Within GLLB-SC, Bi2 Ge1 Sb2 Te7 (space group P3m1) is found to have a theoretical band gap of 0.57 eV. Measurements on unstrained Mo6SnS8 (R-3) find a band gap of 0 eV (a metal, no gap). Mo$_6$SnS$_8$ Chevrel phase (+0.8% isotropic strain within the (10-10) plane) was studied in DFT (PBEsol), where its theoretical band gap equals 0.00 eV. Experimentally, unstrained TiSi (Pnma) has a band gap of 0 eV (metallic, no gap). FeB-type titanium monosilicide (space group Pnma) (ε_[001] = +2.4%, uniaxial) was studied in r2SCAN meta-GGA, where its theoretical band gap equals 0.00 eV. In experiments on unstrained LaYS3 (P21/m), the band gap is 2.0 eV (at an unstated temperature). lanthanum yttrium sulfide (space group P3m1) (ε_[11-20] = -0.5%, uniaxial) was studied in HSE06@PBE, where its theoretical band gap equals 3.13 eV. Experiment gives CaSnO3 (Pnma) an optical gap of 4.44 eV (at an unstated temperature). cubic perovskite calcium tin oxide (space group Pm-3m) was studied in HSE06@PBE, where its theoretical band gap equals 3.06 eV. Cr1 Mn1 O6 Y2 (space group P-6m2) (-2.4% isotropic strain within the (10-10) plane) was studied in DFT (PBE), where its theoretical band gap equals 0.00 eV. Within GW (G0W0 from PBEsol), C4 Si3 Sn1 (space group P3m1) is found to have a theoretical band gap of 1.74 eV. Within DFT (PBEsol), Co1 La2 O4 (space group I4/mmm) (-1.2% isotropic strain within the (001) plane) is found to have a theoretical band gap of 0.00 eV. Ge2 Se1 Sn2 Te3 (space group Cm) was studied in DFT (PBE), where its theoretical band gap equals 0.43 eV. Be2TaScSi2 (space group P-3m1) (at 4 GPa) was studied in DFT-LDA, where its theoretical band gap equals 0.00 eV. S4 Te4 V1 W3 (space group Pm) was studied in r2SCAN+D3(BJ), where its theoretical band gap equals 0.00 eV. In experiments on unstrained As1 Ga2 P1 (alloy, F-43m), the band gap is 2.0 eV (300 K). Within GW (G0W0 from PBEsol), As1 Ga2 P1 (space group Cm) (ε_[001] = -0.8%, uniaxial) is found to have a theoretical band gap of 1.59 eV. Nb1 O8 Sc1 Ta1 Y1 (space group P2) was studied in DFT-LDA, where its theoretical band gap equals 3.65 eV. Within HSE06@PBE, Al1 As6 Ga5 (space group Cm) (biaxially strained by +1% in the (001) plane, cell otherwise fixed) is found to have a theoretical band gap of 1.15 eV. Cs1 I6 Pt1 Rb1 (space group F-43m) (-1.6% isotropic strain within the (111) plane) was studied in HSE06@PBE, where its theoretical band gap equals 1.13 eV. In experiments on unstrained ZrO2 (P21/c), the band gap is 5.5 eV. rutile-type ZrO2 (space group P42/mnm) (-2.4% biaxial strain in the (100) plane) was studied in HSE06@PBE, where its theoretical band gap equals 5.47 eV. Within PBEsol+SOC, wurtzite lanthanum nitride is found to have a theoretical band gap of 1.05 eV. In the lab, ZnO (P63mc) shows a band gap of 3.2 eV (bulk). zincite (zinc(II) oxide) was studied in PBE0@PBE, where its theoretical band gap equals 3.26 eV. Within GLLB-SC, B5AlN6 (space group R3) is found to have a theoretical band gap of 7.93 eV. In experiments on Si3N4 (amorphous), the band gap is 5.0 eV (approximate value). Within r2SCAN meta-GGA, β-silicon nitride (space group P6$_3$/m) (initial symmetry P63/m) is found to have a theoretical band gap of 4.90 eV. Measurements on unstrained RuGe (B20 cubic, P213) find a band gap of 0.15 eV (ceramic, electrical resistivity). RuGe (space group Pm-3m) (+2.4% uniaxial strain along [001]) was studied in HSE06 hybrid DFT, where its theoretical band gap equals 0.00 eV. Ca3 F8 Sr1 (space group Pm-3m) (ε_[111] = +1%, uniaxial) was studied in HSE06@PBE, where its theoretical band gap equals 9.30 eV. When unstrained CuBiSCl2 (orthorhombic Cmcm) is measured, the band gap is 1.25 eV (powder, UV-vis-NIR diffuse reflectance). CuBiSCl2 (space group Cmcm) (-3% uniaxial strain along [010]) was studied in DFT (PBE), where its theoretical band gap equals 0.53 eV. Within DFT (PBE), TiWO5 (space group Pmn21) is found to have a theoretical band gap of 1.00 eV. Within r2SCAN meta-GGA, La2RuTiO6 (space group Fm-3m) (at 15 GPa) is found to have a theoretical band gap of 0.35 eV. In experiments on unstrained AlSb (F-43m), the band gap is 1.58 eV (indirect). wurtzite aluminum antimonide (-3% isotropic strain within the (0001) plane) was studied in GLLB-SC, where its theoretical band gap equals 1.61 eV. Li2HfMoO6 (space group R3) (-1% uniaxial strain along [0001]) was studied in HSE06@PBE, where its theoretical band gap equals 4.38 eV. Within HSE06@PBE, Mg1 Se4 Y2 (space group Fd-3m) is found to have a theoretical band gap of 2.25 eV. Cd2Zn6S7Se (space group P3m1) (+1.6% biaxial strain in the (0001) plane, other dimensions held) was studied in DFT (PBEsol), where its theoretical band gap equals 1.26 eV. Al2 Li3 Sb2 (space group C2/m) was studied in DFT (PBE), where its theoretical band gap equals 0.00 eV. N3 Nb2 Ti1 (space group P4/mmm) (under +1.12% shear between [110] and [001]) was studied in DFT (PBEsol), where its theoretical band gap equals 0.00 eV. Ge1 Si1 Ti2 (space group Pmmm) (ε_[001] = -1%, uniaxial) was studied in DFT (PBEsol), where its theoretical band gap equals 0.00 eV.